Calculated properties

compound  space group  case  theory  result  observed
rhombohedral lanthanum chromite  -  -  derived from harmonic phonons (r²SCAN+U, with PBE+U's Born charges)  volumetric specific heat at 298 K from r2SCAN+U harmonic phonons 2.76 MJ/(m³·K)  -
InGa2AsTe3  Cm  -  r²SCAN+rVV10  calculated energy band gap 1.0 eV  -
PbCdF6  R-3  -  r2SCAN  mean atomic volume 16 Å³/atom  -
WHfK4P4  I222  -  r²SCAN+rVV10  magnetic moment 0.0 Bohr magnetons per atom  -
ZrNb<sub>3</sub>  P4/nmm  -  r2SCAN  formation energy per atom 0.0 eV per atom  -
1H-CaAlSi  -  -  isotropic Eliashberg theory in r²SCAN  superconducting critical temperature T<sub>c</sub> (isotropic Migdal–Eliashberg, r2SCAN) 5.2 K  superconducting temperature 6.5 K (by susceptibility, resistivity and heat capacity, on a single crystal)
La3Si3F2  Cmcm  -  r²SCAN+rVV10  mean atomic volume 21 Å³/atom  -
Cd<sub>2</sub>ZnTe<sub>3</sub>  Imm2  -  r²SCAN+rVV10  formation energy per atom -0.5 eV per atom  -
K2NiF4-type Ca<sub>2</sub>GeO<sub>4</sub>  I4/mmm  -  r2SCAN  mean atomic volume 12 Å³/atom  Ca2GeO4 (Pnma): volume 14.46 Å³/atom (295 K, diffraction)
TbRb3F6  P21/c  -  r2SCAN  mean atomic volume 21 Å³/atom  -
YB<sub>2</sub>C<sub>2</sub>  Pbcn  -  PBEsol, harmonic  PBEsol frequency of the lowest zone-center optical mode (imaginary given as negative) -26 cm-1; ω<sub>max</sub>(Γ) (PBEsol, no NAC) 1128 cm-1; PBEsol frequency of the softest cell-doubling mode (negative values denote imaginary modes) 42 cm-1; highest phonon frequency calculated with PBEsol 1141 cm-1  -
Na<sub>2</sub>ZnI<sub>4</sub>  I-42m  -  r²SCAN+rVV10  formation energy per atom -1.0 eV per atom  -
AlB2-type ThAl<sub>2</sub>  -  -  r2SCAN  density ρ 6.75 g/cm3; cohesive energy 4.88 eV per atom; N(E<sub>F</sub>) 0.15 per eV per atom  density 6.85 g/cm³ (AlB2 type, powder, X-ray density)
MnAgAs  P4/nmm  -  r2SCAN  energy change from FM to the most stable non-FM ordering -374 meV per magnetic atom  -
FrHBr2  C2/m  gap: HSE06  the Bethe-Salpeter equation (on r²SCAN's bands)  S<sub>1</sub> exciton binding energy (BSE) 0.724 eV; energy of the lowest singlet exciton relative to the lowest triplet 1036.6 meV  -
Rb<sub>2</sub>CaSnF<sub>6</sub>  Fm-3m  -  r²SCAN+rVV10  formation energy per atom -3.2 eV per atom  -
CsSbB6O12  R3  -  r²SCAN, of the electrons alone, at long wavelengths  n<sub>max</sub> − n<sub>min</sub> 0.150; refractive index n 1.560  -
Na<sub>2</sub>V<sub>3</sub>O<sub>6</sub>F<sub>5</sub>  Cc  -  HSE06  calculated energy band gap 3.6 eV  -
HfZrSe4S2  Pm  -  r2SCAN  ion-clamped dielectric constant (r²SCAN) 9.20  -
Mg<sub>6</sub>PdAl<sub>2</sub>  P-62m  wavelength: 532, thickness: 10  PBE, for the best-conducting or the mean polarisation  lowest plasmon energy ħω_p (highest-conductivity or averaged polarization) 11.93 eV  -
La2O(IO3)(IO4)  Pca21  -  r²SCAN+D4  magnetic moment 0.0 Bohr magnetons per atom  -
NaTl<sub>2</sub>ScF<sub>6</sub>  Fm-3m  -  r²SCAN, of the electrons alone, at long wavelengths  refractive index n 1.696; n<sub>max</sub> − n<sub>min</sub> 0.000  -
CrSiB  Cmcm  -  r2SCAN  calculated energy band gap 0.0 eV  -
BaGaPbH  P3m1  -  r²SCAN+rVV10  mean atomic volume 25 Å³/atom  -
ordered Cs<sub>0.25</sub>Li<sub>0.75</sub>F  P-62c  -  r2SCAN  magnetic moment 0.0 Bohr magnetons per atom  -
CsAlSiO<sub>4</sub>  F-43m  -  HSE06  mean atomic volume 17 Å³/atom  CsAlSiO4 (Pna21): volume 16.22 Å³/atom (diffraction)
2H-MoTe2  P63/mmc  -  HSE06  calculated energy band gap 1.2 eV  band gap 0.83 eV (2H hexagonal)
cubic BaZrO<sub>3</sub>  Pm-3m  -  PBEsol  magnetic moment 0.0 Bohr magnetons per atom  -
LiBiSe2  I41/amd  -  r2SCAN  mean atomic volume 24 Å³/atom  -
RbGaSi2O6  C2221  -  r2SCAN  density ρ 3.23 g/cm3; cohesive energy 5.70 eV per atom  -
LiVRhGa  F-43m  -  HSE06, on the structure from r²SCAN+rVV10  optical dielectric constant ε<sub>∞</sub> calculated with HSE06 27.63  -
Pt<sub>2</sub>CuZn  P4/mmm  -  PBEsol  electron-phonon resistivity at 300 K along the direction of highest conductivity 4.24 μΩ·cm; electrical resistivity anisotropy ratio (max/min) 1.28; resistivity due to phonon scattering at 77 K, calculated with Ziman's formula 0.96 μΩ·cm; relative temperature coefficient of the electron-phonon resistivity, d(ln ρ)/dT, at 300 K 0.35 % per K; Drude relaxation time at 300 K 23.4 fs; plasma frequency (PBEsol) 6.50 eV  -